DFT results

Q: What does r2SCAN+rVV10 give for BiAg2SbSe4 (No. 119)?
A: The mean atomic volume is 24.0 Å³/atom.

Task: estimate the r2SCAN result for MnPdO4 (P21/c).
Answer: ΔHf -1.21 eV per atom

Task: estimate the DD-r2SCANH with spin-orbit coupling result for CdMg2Te3 (No. 9).
Answer: calculated VBM–CBM gap 3.04 eV

Task: estimate the r2SCAN result for the (0001) surface of K6PdSi2 (R-3m).
Answer: surface energy σ 0.19 J/m2

Q: What does r2SCAN give for Sc8Ag7Ba16LiO32 (0 0 1) (No. 139) (remark: may be polar)?
A: The surface energy σ is 1.06 J/m2.

Q: What does HSE06 give for Au2(SeO3)2(SeO4) (Cmc21)?
A: The calculated VBM–CBM gap is 2.67 eV.

In experiments on Pd3As (Fe3P type, I-4), the density is 10.91 g/cm³ (X-ray density).
Task: estimate the r2SCAN result for Pd3As (No. 62).
Answer: density 10.42 g/cm^3, decomposition energy (negative if stable) 20 meV per atom, energy of cohesion 4.14 eV per atom and Fermi-level density of states 0.37 per eV per atom

Q: What does r2SCAN+rVV10 give for a neutral Se vacancy in In2GeSe4 (I222) (Se-rich)?
A: The ΔEf is 1.69 eV.

Q: What does r2SCAN+rVV10 give for orthorhombic cesium molybdate (0 0 1)?
A: The surface energy σ is 0.30 J/m2.

Q: What does PBEsol give for ordered Ba0.875Ca0.125O2 (3 1 -1) (No. 8)?
A: The surface energy σ is 0.57 J/m2.

Task: estimate the r2SCAN result for the (11-20) surface of Fe7RhSe16 (R-3) (no spin).
Answer: surface energy σ 1.08 J/m2

In the lab, InAs (F-43m) shows a shear modulus of 30.5 GPa (isotropic average) and a Young's modulus of 74 GPa.
Q: What does r2SCAN+rVV10 give for zinc-blende InAs (F-43m)?
A: The modulus of rigidity is 29 GPa and the Young's modulus is 74 GPa.

Experimentally, Bi4O7 (P-1) has a band gap of 1.89 eV (optical gap quoted from earlier work).
Task: estimate the r2SCAN result for Bi4O7 (No. 20) (ISPIN = 1).
Answer: calculated VBM–CBM gap 0.88 eV

Q: What does r2SCAN give for V7CrCa12O32 (No. 1)?
A: The ΔHf is -3.04 eV per atom.

Q: What does r2SCAN give for Sn2Ti3O10 (No. 113)?
A: The magnetic moment per atom is 0.00 μB per atom.

Task: estimate the r2SCAN result for ordered Hf0.25Ti0.75C (1 0 0) (No. 221) (remark: on the HfTiC2 side of (100), with the saddle 0.33 eV below the gas).
Answer: kinetic barrier to dissociative adsorption of H2O gas with the r2SCAN meta-GGA 0.00 eV

Q: What does r2SCAN+rVV10 give for In3Cu2La3 (No. 12)?
A: The mean atomic volume is 25.4 Å³/atom.

Q: What does r2SCAN+rVV10 give for CdAsP (No. 33)?
A: The density is 4.85 g/cm^3, the decomposition energy (negative if stable) is 34 meV per atom and the energy of cohesion is 2.77 eV per atom.

Task: estimate the r2SCAN result for RhV (No. 65).
Answer: modulus of rigidity 99 GPa and Young's modulus 260 GPa

Task: estimate the a hydrogen-like model (on r2SCAN's band mass) result for Li in an interstitial position in Zn2K2O3 (No. 14) (remark: a hydrogen-like estimate).
Answer: donor transition level below the conduction band minimum 0.04 eV and depth ΔE of the deepest defect level from the closer of Ec and Ev 0.04 eV

Task: estimate the r2SCAN result for Ru at infinite dilution in TiScN2 (No. 166).
Answer: Ru solution enthalpy 1.38 eV, Ru dissolution enthalpy under solute-saturated conditions 1.38 eV and lattice volume change per dissolved ruthenium atom -0.1 Å^3

Q: What does r2SCAN+D4 give for CdI2-type zirconium ditelluride?
A: The magnetic moment per atom is 0.00 μB per atom.

Q: What does r2SCAN give for ZrGeSi (0 1 0) (No. 63)?
A: The work function is 4.20 eV.

Q: What does r2SCAN+U give for WCu7Sr16O28 (No. 1)?
A: The mean atomic volume is 14.4 Å³/atom.

Q: What does r2SCAN give for Pb2NbTi3C2 (No. 156)?
A: The mean atomic volume is 15.8 Å³/atom.

Task: estimate the r2SCAN+U result for CdCl2-type nickel dioxide.
Answer: ΔHf -0.69 eV per atom

Q: What does r2SCAN give for CaTi2O5 (Pmmn)?
A: The modulus of rigidity is 47 GPa and the Young's modulus is 117 GPa.

Task: estimate the HSE06 result for V3Sn5O12F (No. 176).
Answer: calculated minimum direct band gap 3.31 eV

Task: estimate the r2SCAN result for Bi3SmO6 (No. 205).
Answer: ΔHf -1.84 eV per atom

Task: estimate the r2SCAN+rVV10 result for FeReZr (No. 38).
Answer: E_surf for the lowest-energy termination of the most easily formed face 2.46 J/m2

Q: What does r2SCAN+U give for the (1-11) surface of CaMn4Si5O15 (P-1)?
A: The surface energy σ is 0.85 J/m2.

Task: estimate the r2SCAN result for Au2Ta3N (No. 213).
Answer: mean atomic volume 14.9 Å³/atom